Simulation summary

| compound | symmetry | method | cell volume per atom [Å³/atom] | observed |
|---|---|---|---|---|
| mullite-type Bi₂Al₄O₉ | - | GGA-PBE | 12.4 | volume 11.91 Å³/atom (300 K, diffraction) |
| monoclinic LaLuTaNbO₈ | P2 | MACE-MPA-0 (machine-learned potential) | 13.2 | - |
| monoclinic Ta₃GeSi₅ | Cm | AM05 | 14.5 | - |
| tetragonal Ba₂RuTaO₆ | P4/mmm | MACE-MPA-0 (machine-learned potential) | 14.0 | - |